Simulation summary

| Compound | Space group | Case | experiment | Functional | Remark | Result |
|---|---|---|---|---|---|---|
| HfNiSi2 | Pmn21 | +1% biaxial strain in the (001) plane | - | PBEsol | - | lattice constant a 3.869 Å; lattice constant b 5.672 Å; lattice constant c 5.088 Å; density 8.726 g/cm³; mean distance to the nearest neighbour 2.450 Å; shortest distance from Ni to its first shell of neighbours 2.371 Å |
| SnGeO4 | P-421m | - | - | PBEsol | doubtful: it includes the strain energy of another functional's geometry | energy relative to the Cmmm order -8.737 meV/atom |
| wurtzite AlP | P63mc | +3% uniaxial strain along [11-20], other dimensions held | unstrained AlP (phase not stated): smallest direct gap 3.62 eV (77 K) | HSE06 | - | computed smallest direct gap 2.905 eV |
| Mg₃Cu₅O₈ | Pm | - | - | MACE-MPA-0 (machine-learned potential) | - | formation energy -1.36 eV per atom |
| dyscrasite (Ag₃Sb) | Pmm2 | +2% biaxial strain in the (100) plane | - | PBEsol | doubtful | mean Fermi velocity 8.297 10⁵ m/s |
| SnBiSbTe₄ | - | free-standing 2D crystal, +1% uniaxial strain in its plane, at right angles to a shortest lattice vector | - | HSE06@PBE | - | computed band gap 0.92 eV |
| NbSiC₂ | P6₃mc | - | - | PBEsol | - | density of states at the Fermi level 0.412 states/eV per atom; shear modulus (Hill average) 93.63 GPa; Young's modulus (Hill average) 243.1 GPa; elastic constant C11 372.5 GPa; elastic constant C12 117.8 GPa; elastic constant C13 123.1 GPa |
| Cd₂Bi | P6₃/mmc | - | - | r2SCAN+SOC | - | computed band gap 0.00 eV |
| B1 carborundum | - | - | - | r2SCAN+D3(BJ) | - | density of states within about 0.2 eV of the Fermi level 0.118 states/eV per atom |
| SnPt₂S₂Te₃Se | - | free-standing 2D crystal | - | PBE0@PBE | doubtful | electron affinity 3.73 eV |
| Zn₃InScO₆ | R3m | on the lattice of Zn3InAlO6 | - | r2SCAN | - | hole mass (harmonic mean over directions) 1.122 m_e |
| rubidium iodide | P6₃/mmc | at 1 GPa | RbI (Fm-3m) at ambient pressure: shear modulus 5.03 GPa; RbI (NaCl structure, Fm-3m) at ambient pressure: Young's modulus 13.04 GPa (polycrystal, 298 K, Voigt-Reuss-Hill average of single-crystal constants, from single-crystal elastic constants) | PBE | - | shear modulus (Hill average) 4.99 GPa; Young's modulus (Hill average) 13.38 GPa; elastic constant C11 17.02 GPa; elastic constant C12 12.15 GPa; elastic constant C13 11.21 GPa |
| ScBN₂ | P3m1 | - | - | PBEsol | doubtful: the cell is unstable against strain in DFT | elastic constant C11 -222.5 GPa; elastic constant C12 535.8 GPa; elastic constant C13 150.2 GPa; elastic constant C33 415.5 GPa; elastic constant C44 -124.7 GPa |
| Pb₃Hf₂ZrO₉ | P4/mmm | - | - | SevenNet-l3i5 (machine-learned potential) | - | formation energy -2.49 eV per atom |
| Si₂CGe | P-4m2 | +2% biaxial strain in the (001) plane | - | PBE | without LO-TO splitting | highest zone-center phonon frequency 587 cm⁻¹ |
| WMoC | Pnc2 | +2% uniaxial strain along [100] | - | PBEsol | - | volume 12.4 Å³ per atom |